DFT results

Sr₂B₅O₉Cl [Pnn2] by r²SCAN => average volume per atom 12.4 Å3/atom; vs measured: volume = 12.31 Å³/atom (diffraction)
fluoborite (Mg₃(BO₃)F₃) by r²SCAN => average volume per atom 10.4 Å3/atom; vs measured: volume = 10.41 Å³/atom (diffraction)